Task: estimate the r2SCAN0 result for spinel manganese thiochromite (Fd-3m, #227).
Answer: theoretical band gap 2.9 eV

Task: estimate the HSE06 result for zircon-type holmium vanadate.
Answer: elastic constant C33 334 GPa, elastic constant C44 51.2 GPa and elastic constant C66 20.4 GPa
When HoVO4 (I41/amd) is measured, the C33 is 310.5 GPa, the C44 is 48.5 GPa and the C66 is 16.07 GPa.